Relaxed structures from a DFT study of interstitial Ti in Ge (Fd-3m)

They can include metastable forms and reference structures, such as a clean host or a free molecule. Learned potentials proposed many of the starting structures, and made any amorphous part.

A periodic cell (Ge54Ti, charge -2), relaxed in DD-RSH-CAM with forces of up to 0.14 eV/Å left:
55
Lattice="8.5147 -8.5147 0 8.5147 0 8.5147 0 -8.5147 8.5147" pbc="T T T"
Ge 7.894 -6.364 2.042
Ge 2.098 -0.727 2.047
Ge 5.016 -3.522 2.097
Ge 9.229 -10.694 3.5
Ge 6.429 -7.731 3.503
Ge 3.59 -4.935 3.54
Ge 10.803 -6.285 4.82
Ge 7.891 -9.153 4.876
Ge 7.913 -3.504 4.937
Ge 5.007 -6.348 4.961
Ge 2.145 -3.547 4.963
Ge 5.015 -0.714 4.958
Ge 9.347 -7.691 6.252
Ge 6.448 -4.912 6.349
Ge 9.236 -13.523 6.362
Ge 12.115 -10.669 6.386
Ge 6.49 -10.528 6.382
Ge 3.541 -7.723 6.408
Ge 7.843 -12.056 7.742
Ge 4.974 -9.2 7.747
Ge 10.746 -9.119 7.696
Ge 7.911 -6.325 7.71
Ge 13.555 -6.338 7.705
Ge 10.672 -3.509 7.722
Ge 4.992 -3.59 7.814
Ge 2.053 -6.444 7.85
Ge 7.382 -1.137 8.158
Ge 9.071 -16.489 9.096
Ge 9.233 -10.508 9.068
Ge 6.559 -7.891 9.068
Ge 12.094 -13.655 9.202
Ge 6.429 -13.461 9.195
Ge 3.577 -10.64 9.191
Ge 12.111 -7.696 9.179
Ge 9.288 -4.925 9.203
Ge 14.046 -11.446 10.133
Ge 5.122 -6.636 10.468
Ge 10.625 -11.711 10.575
Ge 7.882 -9.216 10.619
Ge 13.442 -9.126 10.649
Ge 10.672 -6.347 10.628
Ge 7.787 -3.698 10.702
Ti 12.383 -13.036 11.718
Ge 9.301 -13.368 11.938
Ge 12.121 -16.405 11.98
Ge 14.912 -13.72 12.103
Ge 6.448 -10.635 12.052
Ge 9.213 -7.74 12.078
Ge 11.895 -10.262 12.216
Ge 13.533 -11.738 13.442
Ge 7.753 -6.51 13.576
Ge 10.459 -9.092 13.668
Ge 12.195 -13.348 14.827
Ge 14.958 -16.484 15.057
Ge 9.091 -10.573 15.068

A periodic cell (Ge54Ti, charge -4), relaxed in DD-RSH-CAM:
55
Lattice="8.5147 -8.5147 0 8.5147 0 8.5147 0 -8.5147 8.5147" pbc="T T T"
Ge 7.894 -6.431 2.026
Ge 2.176 -0.665 2.048
Ge 5.032 -3.541 2.054
Ge 9.265 -10.694 3.439
Ge 6.397 -7.793 3.491
Ge 3.605 -4.966 3.496
Ge 7.815 -9.277 4.864
Ge 10.77 -6.406 4.851
Ge 2.171 -3.556 4.936
Ge 7.9 -3.523 4.944
Ge 5.025 -0.673 4.941
Ge 5.019 -6.351 4.965
Ge 9.144 -13.579 6.195
Ge 6.269 -10.646 6.269
Ge 9.251 -7.795 6.269
Ge 12.189 -10.706 6.364
Ge 3.527 -7.747 6.384
Ge 6.472 -4.941 6.412
Ge 7.757 -12.072 7.602
Ge 13.658 -6.484 7.629
Ge 10.728 -9.207 7.664
Ge 10.799 -3.56 7.661
Ge 5.036 -9.083 7.817
Ge 2.022 -6.403 7.773
Ge 7.944 -6.356 7.798
Ge 5.058 -3.569 7.92
Ge 7.466 -1.166 8.075
Ge 9.124 -16.503 9.047
Ge 9.122 -10.571 8.985
Ge 6.443 -13.505 9.145
Ge 12.2 -7.789 9.07
Ge 12.118 -13.707 9.24
Ge 3.61 -10.608 9.162
Ge 9.399 -4.909 9.205
Ge 6.446 -7.667 9.302
Ge 10.536 -12.045 10.258
Ge 14.185 -11.669 10.354
Ge 13.642 -9.233 10.421
Ge 10.767 -6.443 10.54
Ge 7.86 -9.2 10.574
Ge 7.867 -4.054 10.993
Ge 5.764 -6.162 11.195
Ge 11.715 -10.256 11.572
Ge 12.271 -16.239 11.874
Ti 12.391 -12.967 11.887
Ge 9.303 -13.432 11.963
Ge 6.446 -10.636 12.029
Ge 9.238 -7.751 12.014
Ge 7.567 -6.393 13.218
Ge 14.513 -12.828 13.304
Ge 10.553 -9.175 13.51
Ge 12.402 -11.093 13.789
Ge 12.307 -13.509 14.755
Ge 15.164 -16.502 14.922
Ge 9.197 -10.607 15.012

A periodic cell (Ge54Ti, charge -3, net moment 1 μB), relaxed in DD-RSH-CAM with forces of up to 0.11 eV/Å left:
55
Lattice="8.5147 -8.5147 0 8.5147 0 8.5147 0 -8.5147 8.5147" pbc="T T T"
Ge 7.86 -6.452 2.012
Ge 2.217 -0.634 2.05
Ge 5.036 -3.53 2.068
Ge 9.295 -10.638 3.444
Ge 6.38 -7.794 3.494
Ge 3.606 -4.952 3.501
Ge 10.743 -6.371 4.824
Ge 7.85 -9.224 4.862
Ge 2.164 -3.544 4.924
Ge 7.869 -3.531 4.942
Ge 5.015 -0.65 4.937
Ge 5.003 -6.36 4.956
Ge 9.192 -13.606 6.188
Ge 12.155 -10.679 6.343
Ge 6.413 -10.645 6.301
Ge 9.267 -7.76 6.282
Ge 3.553 -7.809 6.353
Ge 6.446 -4.954 6.401
Ge 7.835 -12.112 7.625
Ge 13.654 -6.372 7.61
Ge 10.73 -9.178 7.671
Ge 2.047 -6.459 7.745
Ge 5.061 -9.136 7.791
Ge 7.909 -6.357 7.799
Ge 10.696 -3.546 7.75
Ge 4.983 -3.599 7.861
Ge 7.428 -1.151 8.104
Ge 9.164 -10.573 8.991
Ge 9.128 -16.511 9.057
Ge 12.181 -7.72 9.053
Ge 12.124 -13.753 9.225
Ge 6.454 -13.471 9.161
Ge 3.62 -10.612 9.167
Ge 6.461 -7.722 9.292
Ge 9.311 -4.932 9.268
Ge 10.517 -12.131 10.246
Ge 14.126 -11.591 10.227
Ge 13.523 -9.204 10.49
Ge 7.875 -9.234 10.58
Ge 10.75 -6.421 10.571
Ge 7.798 -3.897 10.968
Ge 5.844 -6.155 11.155
Ge 11.662 -10.378 11.646
Ge 12.305 -16.18 11.862
Ti 12.454 -13.032 11.86
Ge 9.249 -13.45 11.951
Ge 6.434 -10.623 12.041
Ge 9.266 -7.802 12.02
Ge 14.649 -12.871 13.222
Ge 7.623 -6.455 13.241
Ge 10.543 -9.238 13.534
Ge 12.633 -11.122 13.806
Ge 12.181 -13.436 14.781
Ge 15.117 -16.472 14.944
Ge 9.141 -10.617 15.03

A periodic cell (Ge54Ti), relaxed in DD-RSH-CAM:
55
Lattice="8.5147 -8.5147 0 8.5147 0 8.5147 0 -8.5147 8.5147" pbc="T T T"
Ge 7.785 -6.357 2.129
Ge 4.988 -3.569 2.126
Ge 2.125 -0.696 2.16
Ge 9.216 -10.648 3.574
Ge 6.387 -7.804 3.55
Ge 3.547 -4.969 3.552
Ge 7.8 -9.217 4.975
Ge 4.968 -6.387 4.96
Ge 10.617 -6.296 4.975
Ge 2.13 -3.555 4.972
Ge 7.827 -3.538 4.969
Ge 5.033 -0.794 4.953
Ge 9.215 -13.49 6.387
Ge 6.373 -10.659 6.38
Ge 12.067 -10.64 6.388
Ge 3.543 -7.81 6.38
Ge 9.248 -7.79 6.373
Ge 6.393 -4.963 6.38
Ge 13.461 -6.358 7.678
Ge 7.789 -12.077 7.786
Ge 4.967 -9.229 7.78
Ge 10.662 -9.206 7.783
Ge 2.128 -6.384 7.784
Ge 7.811 -6.393 7.777
Ge 4.964 -3.551 7.785
Ge 7.836 -0.749 7.942
Ge 10.565 -3.469 7.964
Ge 6.356 -13.505 9.184
Ge 12.047 -13.469 9.197
Ge 9.232 -10.645 9.184
Ge 6.408 -7.829 9.187
Ge 12.094 -7.775 9.182
Ge 9.249 -16.27 9.275
Ge 14.851 -10.678 9.28
Ge 3.59 -10.6 9.288
Ge 9.184 -5.014 9.281
Ge 4.974 -6.394 10.505
Ge 10.64 -12.054 10.612
Ge 7.818 -9.239 10.604
Ge 13.456 -9.203 10.642
Ge 10.664 -6.411 10.638
Ge 7.784 -3.568 10.675
Ge 12.112 -16.317 12.028
Ge 14.879 -13.541 12.042
Ge 6.431 -10.661 12.042
Ge 9.239 -7.849 12.043
Ge 9.228 -13.449 12.054
Ge 12.034 -10.643 12.056
Ti 13.469 -14.903 13.539
Ge 13.419 -12.024 13.48
Ge 10.632 -9.243 13.484
Ge 7.881 -6.458 13.474
Ge 15.049 -16.48 14.896
Ge 11.886 -13.282 14.946
Ge 9.208 -10.626 14.944
